First-principles data

## Y2Te3 [P42/mmc, no. 131]
optB86b-vdW results
cell volume per atom: 31 A^3/atom

## CuBe3AlO5 [R3m, no. 160]
r2SCAN+U results
cell volume per atom: 8 A^3/atom

## CaLu3CO3 [Pm-3m, no. 221]
r2SCAN meta-GGA results
cell volume per atom: 14 A^3/atom

## ZrNiAl2 [Cmcm, no. 63]
r2SCAN+rVV10 results
cell volume per atom: 16 A^3/atom

## KInThCl6 [P-6, no. 174]
r2SCAN+rVV10 results
cell volume per atom: 26 A^3/atom

## Nb3Be2Ga2Si2 [Immm, no. 71]
r2SCAN meta-GGA results
cell volume per atom: 14 A^3/atom

## Tl2SbTe [P4/mmm]
r2SCAN meta-GGA results
cell volume per atom: 31 A^3/atom

## Fe2Se3S [P21, no. 4]
r2SCAN+rVV10 results
cell volume per atom: 15 A^3/atom

## HfVTe [P4/nmm]
r2SCAN meta-GGA results
cell volume per atom: 23 A^3/atom

## Ti2N2F [I4/mmm, no. 139]
r2SCAN meta-GGA results
cell volume per atom: 11 A^3/atom

## Ta3B3N [Cmcm, no. 63]
r2SCAN meta-GGA results
cell volume per atom: 10 A^3/atom

## AlSbO4 [P2/c, no. 13]
r2SCAN meta-GGA results
cell volume per atom: 10 A^3/atom

## RbAu3SnSi2Te6 [P3, no. 143]
r2SCAN+rVV10 results
cell volume per atom: 32 A^3/atom

## GaSiPN4 [R-3]
r2SCAN meta-GGA results
cell volume per atom: 11 A^3/atom

## chalcopyrite CdSiSb2
r2SCAN+rVV10 results
cell volume per atom: 30 A^3/atom

## Zr6Al3BC7 [R3m, no. 160]
r2SCAN meta-GGA results
cell volume per atom: 13 A^3/atom

## SiP [P63/mmc, no. 194]
r2SCAN+rVV10 results
cell volume per atom: 21 A^3/atom
experimental value: SiP (Cmc21): volume 20.64 Å³/atom (293 K, diffraction)

## Ti4VC5 [C2/m]
r2SCAN meta-GGA results
cell volume per atom: 10 A^3/atom

## Sn5TeS4 [Cmc21, no. 36]
r2SCAN meta-GGA results
cell volume per atom: 28 A^3/atom

## Sn3As4 [P-43m, no. 215]
r2SCAN+rVV10 results
cell volume per atom: 28 A^3/atom

## Mg4MnO5 [I4/m, no. 87]
r2SCAN+U results
cell volume per atom: 10 A^3/atom

## Ag4AsSe4Cl [I-4, no. 82]
r2SCAN meta-GGA results
cell volume per atom: 25 A^3/atom

## KCdBSe3 [Cc, no. 9]
r2SCAN+rVV10 results
cell volume per atom: 26 A^3/atom

## InAlO3 [P63/mmc, no. 194]
r2SCAN meta-GGA results
cell volume per atom: 11 A^3/atom

## Hg3O2 [Cc, no. 9]
r2SCAN+D4 results
cell volume per atom: 18 A^3/atom

## CsBaYWO6 [F-43m, no. 216]
r2SCAN meta-GGA results
cell volume per atom: 15 A^3/atom

## CuZn2Ga [Pmm2]
r2SCAN+rVV10 results
cell volume per atom: 14 A^3/atom

## MoNS [P63/mmc, no. 194]
r2SCAN+rVV10 results
cell volume per atom: 14 A^3/atom

## Sc4TiTaMo4C10 [P-3m1, no. 164]
r2SCAN meta-GGA results
cell volume per atom: 11 A^3/atom

## coesite (SiO2)
DFT (PBEsol) results
cell volume per atom: 12 A^3/atom
experimental value: volume 11.39 Å³/atom (diffraction)

## MgIn2SiAs4 [I-4]
HSE06 hybrid DFT results
cell volume per atom: 26 A^3/atom

## ScIr3Si7 [R-3c, no. 167]
r2SCAN meta-GGA results
cell volume per atom: 15 A^3/atom
experimental value: volume 14.70 Å³/atom (diffraction)